First-principles data

When RbAgO (I4/mmm) is measured, the volume is 23.74 Å³/atom (diffraction). PET-OMat-S (machine-learned potential) gives RbAgO in I4/mmm, tetragonal a volume of 25.5 A^3/atom.
PET-OMAD-S+D3(BJ) (machine-learned potential) gives Sr2TiSnO6 in P4/mmm, tetragonal a volume of 12.3 A^3/atom.
PBEsol gives ordered NiGe0.25Si0.75 in P2_1/m, monoclinic a volume of 12.1 A^3/atom.
rigid-ion Morse (force field) predicts that ordered Ge0.5Si0.5O2 in P6_3, hexagonal (uniaxial strain ε = -1.5% along [0001]) (remark: doubtful) has a volume of 18.7 A^3/atom.
CHGNet 0.3.0 (machine-learned potential) gives ordered Ti0.5Zr0.5O2 in R-3m, rhombohedral a volume of 10.4 A^3/atom.
PBE predicts that GaAlCO in P63mc has a volume of 10.9 A^3/atom.
SevenNet-l3i5 (machine-learned potential) predicts that ScGaO3 in R32, rhombohedral ((0001) in-plane biaxial strain of +2.4%) has a volume of 11.3 A^3/atom.
rev-vdW-DF2 gives 2H-WSSe a volume of 19.2 A^3/atom.